formula & symmetry & case & experiment & functional & remark & result \\
\hline
Cd3SSe3Sn2Te & Cm, #8 & - & - & HSE06 & - & computed smallest valence-to-conduction band gap at the same k-point 1.836 eV \\
Al4Cr & I4/m, #87 & without spin polarization & - & HSE06 & - & computed band gap 0.00 eV \\
VMo5Ge2 & P-4m2 & - & - & MACE-MPA-0 (machine-learned potential) & without LO-TO splitting & ω_max(Γ) 260 cm^-1 \\
PSbSr3 & Pmmn, #59 & - & - & PBEsol+D3(BJ) & - & median energy of optical transitions 2.933 eV \\
Pd2B & I4/mcm & on the lattice of Co2B & - & r2SCAN & - & bulk modulus 869 GPa \\
Ba2NbMoO6 & Fm-3m & at 10 GPa & - & r2SCAN & not the ground state; doubtful & largest local spin magnetic moment μ_spin 1.357 μ_B \\
Ge3O8Sn5 & P4mm, #99 & under biaxial strain of +1.5% in the (001) plane, other dimensions fixed & - & r2SCAN+rVV10 & - & mean distance to the closest neighbouring atom 2.160 angstrom; smallest first-neighbour distance of tin 2.212 angstrom; longest Sn–X distance (X = first-shell neighbor) 2.218 angstrom \\
InMn2 & Cmcm, #63 & - & - & r2SCAN & not the ground state; doubtful: it relaxed to a cell whose proportions differ from the given one's by over 8% & bulk modulus 70 GPa \\
alpha-N & Pa-3, #205 & shear strain of +0.75% between the [001] and [110] directions & N2 (Pa-3): optical gap = 8.5 eV (film, 6 K, VUV absorption) & DD-r2SCANH & - & computed band gap 14.48 eV \\
Al2Co & I4/mmm, #139 & - & - & MS-B86bl & - & electronic DOS in a window of about ±0.2 eV centered on the Fermi energy 0.533 states/eV per atom; mean Fermi velocity ⟨v_F⟩ 2.954 10⁵ m/s \\
MoO12W3 & Pmm2, #25 & - & - & r2SCAN & - & cell volume per atom 14.0 Å^3/atom \\
B2Ir2Pb & I4/mmm, #139 & keeping the Ir2GaB2 lattice & - & HSE06 & - & electronic DOS in a window of about ±0.2 eV centered on the Fermi energy 0.278 states/eV per atom \\
SSe & P1, #1 & +1% equibiaxial strain in (001) & - & rMGGAC & - & conduction-band effective mass 0.93 m0 \\
Ge4Si3C & R3m & +3% biaxial strain in the (11-20) plane, other dimensions held & - & PBEsol & - & electronic DOS in a window of about ±0.2 eV centered on the Fermi energy 0.066 states/eV per atom; strain energy per atom 21.85 meV/atom; average in-plane normal stress (+ tensile, − compressive) 5.819 GPa \\
Ga2LaRh2 & P4/nmm, #129 & - & - & PBEsol & without LO-TO splitting & ω_max(Γ) 250 cm^-1 \\
TiWCo4Ag2 & P-4m2 & - & - & PBEsol+DMFT & - & maximum PM-phase persistent d-shell moment 0.112 μ_B; largest unscreened (instantaneous) d-shell local moment 1.626 μ_B; mass enhancement factor 1.240 \\
N3W2Zr2 & C2/m, #12 & +1.6% [100] uniaxial strain, lateral dimensions fixed & - & HSE06 & - & electronic DOS in a window of about ±0.2 eV centered on the Fermi energy 0.194 states/eV per atom; strain energy per atom 4.230 meV/atom; uniaxial stress (+ tensile, − compressive) 6.952 GPa \\
V11Cr & Cmmm & - & - & SOGGA & - & computed band gap 0.00 eV \\
Pt5Ga3 & Pbam & -2% uniaxial strain along [001] & - & rMS-RPBEl & - & electronic DOS in a window of about ±0.4 eV centered on the Fermi energy 0.283 states/eV per atom \\
ScAlO3 & P63/mmc & - & - & WC & - & computed smallest valence-to-conduction band gap at the same k-point 3.248 eV \\
C3Ge7 & Cm, #8 & keeping the Si7C3 lattice & - & r2SCAN & - & computed band gap 0.00 eV \\
Cr4FeAl5 & P4/mmm & - & - & r2SCAN & - & cell volume per atom 13.6 Å^3/atom \\
Fe3Pt & Immm & - & Fe3Pt (ordered fcc, Pm-3m): ordered moment = 2.7 μB (for Fe) & PBEsol+SOC & - & electronic DOS in a window of about ±0.2 eV centered on the Fermi energy 0.797 states/eV per atom; largest local spin magnetic moment μ_spin 2.671 μ_B; maximum on-site orbital magnetic moment (absolute value) 0.092 μ_B \\
Ba2Nb3O8 & C2/m, #12 & - & - & r2SCAN & - & ⟨d_NN⟩ (Nb site, 6-fold coordination) 2.072 angstrom \\
CsMnFeCl6 & P-31m & - & - & r2SCAN & doubtful: the run may have ended in a false, metastable or unconverged electronic or spin state & net magnetization 1.02 Bohr magnetons per atom \\
AlCr4Mo & F-43m, #216 & - & - & WC & - & computed band gap 0.00 eV \\
Ca2N3P & Cmce, #64 & - & - & LDA & - & computed smallest valence-to-conduction band gap at the same k-point 2.533 eV \\
Ag5Ca4Sr & P4/mmm, #123 & +0.5% equibiaxial strain in (001) & - & r2SCAN & - & computed band gap 0.00 eV \\
InNb8 & I4/mmm, #139 & - & - & PBEsol & - & electronic DOS in a window of about ±0.2 eV centered on the Fermi energy 1.048 states/eV per atom; arithmetic mean of the Voigt and Reuss shear moduli 42.40 GPa; Hill-averaged Young's modulus 117.5 GPa; stiffness matrix element C11 210.1 GPa; stiffness matrix element C12 166.1 GPa; stiffness matrix element C13 132.7 GPa \\
Al5NiRh4 & P4/mmm, #123 & keeping the Co4NiAl5 lattice & - & optB88-vdW & - & electronic DOS in a window of about ±0.2 eV centered on the Fermi energy 0.323 states/eV per atom \\
BiCsSSe & R3m, #160 & under biaxial strain of +1.6% in the (0001) plane, other dimensions fixed & - & PBEsol & - & orientationally averaged effective hole mass (harmonic average) 0.778 m0; strain energy per atom 4.033 meV/atom; average in-plane normal stress (+ tensile, − compressive) 1.250 GPa \\
Cr2Co3Ir3 & Fmmm & - & - & optPBE-vdW & doubtful & net magnetization 0.01 Bohr magnetons per atom \\